{"formula": "monoclinic AlInMgO8Zn4", "sg": "P2_1/c", "xc": "r²SCAN", "cell volume per atom [Å3/atom]": 11.5}
{"formula": "hexagonal Pd3Sb5Sr", "sg": "P6/mmm", "case": "spin polarisation off", "xc": "r²SCAN", "cell volume per atom [Å3/atom]": 25.7}
{"formula": "hexagonal As2Ga2Sr", "sg": "P6_3/mmc", "xc": "r²SCAN", "cell volume per atom [Å3/atom]": 24.4}
{"formula": "rhombohedral HgPoS2", "sg": "R-3m", "xc": "optB86b-vdW", "cell volume per atom [Å3/atom]": 27.9}
{"formula": "monoclinic BaGa3LiN4", "sg": "P2/m", "xc": "r²SCAN", "cell volume per atom [Å3/atom]": 12.8}
{"formula": "tetragonal Be4O9V2", "sg": "P-4", "xc": "r²SCAN", "cell volume per atom [Å3/atom]": 10.7}
{"formula": "cubic In6O8RuSi2", "sg": "Fm-3m", "xc": "r2SCANh", "cell volume per atom [Å3/atom]": 14.7}
{"formula": "hexagonal Hg2Yb", "sg": "P6/mmm", "experimental value": "Hg2Yb (P-3m1): volume = 24.45 Å³/atom (diffraction)", "xc": "GGA-PBEsol", "cell volume per atom [Å3/atom]": 23.4}
{"formula": "trigonal AlGa2", "sg": "P-3m1", "xc": "r²SCAN", "cell volume per atom [Å3/atom]": 17.0}
{"formula": "trigonal Ge2N10Nb2Sc4Ti", "sg": "P-3m1", "xc": "r²SCAN", "cell volume per atom [Å3/atom]": 11.2}
{"formula": "monoclinic Cu2NiO4Ti", "sg": "C2/c", "xc": "r2SCAN+U", "cell volume per atom [Å3/atom]": 11.2}
{"formula": "alpha-AgGaO2", "sg": "R-3m", "experimental value": "AgGaO2 (Pna21): volume = 13.59 Å³/atom (293 K, diffraction)", "xc": "r2SCAN+rVV10", "cell volume per atom [Å3/atom]": 11.9}
{"formula": "cubic BaNa3O12Ta4", "sg": "Im-3", "xc": "r²SCAN", "cell volume per atom [Å3/atom]": 12.4}
{"formula": "B2 BePd", "experimental value": "volume = 11.13 Å³/atom (diffraction)", "xc": "r²SCAN", "cell volume per atom [Å3/atom]": 11.1}
{"formula": "BiAsSe3", "sg": "Pnma", "xc": "r2SCAN+rVV10", "cell volume per atom [Å3/atom]": 26.8}
{"formula": "rhombohedral CdI", "sg": "R-3m", "xc": "HSEsol", "cell volume per atom [Å3/atom]": 37.4}
{"formula": "triclinic ordered CaDyTiTa0.5Nb0.5O4N2", "sg": "P1", "xc": "r²SCAN", "cell volume per atom [Å3/atom]": 11.8}
{"formula": "triclinic InNa5O18P6", "sg": "P1", "xc": "r2SCAN+rVV10", "cell volume per atom [Å3/atom]": 12.9}
{"formula": "Mo2Tc", "sg": "P-3m1", "xc": "r2SCAN+rVV10", "cell volume per atom [Å3/atom]": 15.1}
{"formula": "rhombohedral B2Cr", "sg": "R-3m", "experimental value": "B2Cr (P6/mmm): volume = 7.82 Å³/atom (diffraction)", "xc": "GGA-PBEsol", "cell volume per atom [Å3/atom]": 7.7}
{"formula": "LiTiPtIn", "sg": "F-43m", "xc": "r²SCAN", "cell volume per atom [Å3/atom]": 16.0}
{"formula": "tetragonal BaFTe", "sg": "P4/nmm", "xc": "r²SCAN", "cell volume per atom [Å3/atom]": 29.9}
{"formula": "triclinic Cd3GeLi2SSe2Te3", "sg": "P1", "xc": "r2SCAN+rVV10", "cell volume per atom [Å3/atom]": 27.0}
{"formula": "MnScN2", "sg": "C2/m", "xc": "r²SCAN", "cell volume per atom [Å3/atom]": 10.3}
{"formula": "cubic ordered Ta3Sn0.5Ge0.5", "sg": "Pm-3", "xc": "r²SCAN", "cell volume per atom [Å3/atom]": 17.8}
{"formula": "hexagonal LiZn3", "sg": "P6_3/mmc", "xc": "r²SCAN", "cell volume per atom [Å3/atom]": 13.8}
{"formula": "triclinic Cs6GaSb4Tl", "sg": "P-1", "xc": "r²SCAN", "cell volume per atom [Å3/atom]": 50.8}
{"formula": "monoclinic ordered Sr0.5Ca0.5O2", "sg": "C2/m", "xc": "r²SCAN", "cell volume per atom [Å3/atom]": 13.0}
{"formula": "InBO2", "sg": "P41", "xc": "r²SCAN", "cell volume per atom [Å3/atom]": 15.2}
{"formula": "monoclinic Cr3O28Sb4Tm9", "sg": "P2", "xc": "r2SCAN+U", "cell volume per atom [Å3/atom]": 12.0}
{"formula": "BeIn2S4", "sg": "Fd-3m", "xc": "HSE", "cell volume per atom [Å3/atom]": 19.7}
{"formula": "rhombohedral As3Te4", "sg": "R-3m", "xc": "vdW-DF-cx", "cell volume per atom [Å3/atom]": 26.5}